First-principles data

formula, symmetry, case, functional, remark, result, experiment
YNpSb2, P4/mmm, -, BEEF-vdW, -, mean density of states in a window of roughly ±0.4 eV centred on E_F 1.189 states/eV per atom; spin polarization P close to the Fermi level 86.82 %; largest atomic spin magnetic moment 3.822 μ_B, -
NiPtCu12, "P-1, #2", -, r2SCAN+rVV10, doubtful: it includes the strain energy of another functional's geometry, E_form -0.03 eV/atom, -
Ba3Se2Po(10-10), "P-3m1, #164", 16.4 Å film, HSE06, -, average nearest-neighbor distance ⟨d_NN⟩ 3.199 angstrom; vertical distance between the film's topmost and bottommost nuclei 14.69 angstrom; minimum interatomic distance 3.031 angstrom, -
RhPd5, Cmmm, "(010) surface, 17.4 Å film", r2SCAN, -, average nearest-neighbor distance ⟨d_NN⟩ 2.724 angstrom; vertical distance between the film's topmost and bottommost nuclei 15.47 angstrom; minimum interatomic distance 2.712 angstrom, -
Sn3Si3CGe5, "Cm, #8", "Bi on the Ge site (site 1 of 5), 1 in 15", LDA, doubtful: it includes the strain energy of another functional's geometry, energy of substitution 1.35 eV, -
CsRbVF2Br4, "I-4m2, #119", -, HSE06, -, mass density 3.506 g/cc; average nearest-neighbor distance ⟨d_NN⟩ 2.530 angstrom; a-axis lattice constant 7.747 angstrom; lattice parameter c 9.893 angstrom; mean bond length at the Rb site for 12-fold coordination 3.777 angstrom; mean bond length at the Cs site for 12-fold coordination 3.777 angstrom, -
Sn3BiTe4(10-10), "R-3m, #166", 6.6 Å film, r2SCAN, -, work function 4.11 eV, -
Pd2Se3, "R-3c, #167", -, HSE12s, -, mean density of states in a window of roughly ±0.4 eV centred on E_F 0.396 states/eV per atom, -
RuCu3Al8, "Pm-3m, #221", -, r2SCAN, -, a-axis lattice constant 5.777 angstrom, -
Sr2HfBiO6, "P21/c, #14", -, PBEsol, -, E_form -2.61 eV/atom, -
Ca8Sb5Te, "I-4, #82", "Pb on the Sb site (site 1 of 2), 1 in 10", LDA, doubtful: it includes the strain energy of another functional's geometry, energy of substitution 1.50 eV, -
CaZrNb2O8, I-4m2, -, PBEsol, -, average electronic part of the relative permittivity 4.457; static refractive index n(0) averaged over directions 2.111; birefringence Δn (n_e − n_o) 0.196, -
LaNi2Ga(10-10), "P63/mmc, #194", 3.6 Å film, HSEsol, -, work function 3.03 eV, -
La2HfZrPt2, "C2/c, #15", "neutral Pt on the Hf site, 24-atom cell, from the pure elements", HSE06, doubtful: it includes the strain energy of another functional's geometry, defect formation energy 0.31 eV, -
Er2RuAu3Sn2, "P-4m2, #115", -, HSE06, -, mean density of states in a window of roughly ±0.4 eV centred on E_F 0.345 states/eV per atom; spin polarization P close to the Fermi level -1.01 %; largest atomic spin magnetic moment 3.019 μ_B, -
LaRh2B2N, "I4/mmm, #139", "O on the N site, 1 in 5", PBEsol, -, mean density of states in a window of roughly ±0.4 eV centred on E_F 0.191 states/eV per atom, -
Mg2Sc2Zr, -, "(001)-oriented film, about 11 Å thick (on the ordered crystal's own axes)", HSE06, -, work function 2.99 eV, -
SnS, "P4/nmm, #129", -, MACE-MPA-0 (machine-learned potential), -, E_form -0.40 eV/atom, SnS (Pnma): formation enthalpy = -0.5182 eV/atom (298 K)
La3PtTe2, "I4/mmm, #139", -, PBEsol, without LO-TO splitting, highest optical phonon frequency at Γ 157 cm-1, -
Zr6C2N, "P-31m, #162", "Hf on the Zr site, 1 in 18", r2SCAN, "doubtful: the cells may differ in a second way, such as a distortion that only some of them made, so their differences needn't come from the stated change", mean density of states in a window of roughly ±0.4 eV centred on E_F 0.711 states/eV per atom, -
Pd3Zn2Al2(0001), "R-3m, #166", 20.4 Å film, WC, -, work function 3.91 eV, -
SrRu2O6, "P-31m, #162", -, HSE06, doubtful, computed energy separation between the highest filled and lowest empty states 0.181 eV, -
VRu3, "Cmcm, #63", -, r2SCAN, -, V/N 13.4 Å^3/atom, -
ScPdSi(001), "Pnma, #62", 11.2 Å film, r2SCAN, -, mean density of states in a window of roughly ±0.2 eV centred on E_F 0.679 states/eV per atom, -
NbMo2CrN4, "P3m1, #156", "B on the N site (next to 6 Mo), 1 in 16", PBEsol, -, mean density of states in a window of roughly ±0.4 eV centred on E_F 0.471 states/eV per atom, -
SnSSe, "R3m, #160", "neutral missing S atom (site 2 of 2), 24-atom cell", HSE06, -, computed widest gap in the density of states around E_F 1.112 eV; computed energy separation between the highest filled and lowest empty states 1.112 eV, "SnSSe (alloy, P-3m1): band gap = 1.59 eV (nanostructure, diffuse reflectance)"
SrAg2GaGe, "I4mm, #107", "Pb on the Ag site, 1 in 10", PBEsol, -, mean density of states in a window of roughly ±0.4 eV centred on E_F 0.368 states/eV per atom, -
ThRu4P12, "Im-3, #204", "neutral missing P atom, 34-atom cell, from the pure elements", r2SCAN, -, defect formation energy 3.63 eV, -
AcOH(10-10), "R-3m, #166", 7.2 Å film, HSE06, -, computed smallest valence-to-conduction band gap at the same k-point 3.578 eV, -
Sc4Rh3Cu, P4/mmm, "neutral Cu vacancy, 32-atom cell", r2SCAN, -, mean outward relaxation of the nearest neighbours around the defect -0.014 angstrom; largest displacement magnitude among host-lattice atoms 0.051 angstrom, -
K3Na3Pt3SbTe5, P1, far pair, PBEsol, "doubtful: the moment doesn't fit the electron count, so bands are partly filled on this k-mesh", total spin magnetic moment of the cell 1.623 μ_B; largest atomic spin magnetic moment 0.181 μ_B, -
Sb2SSe2, "R3m, #160", "two-dimensional crystal, 3 layers", TASK, -, effective mass of electrons 0.17 mₑ, -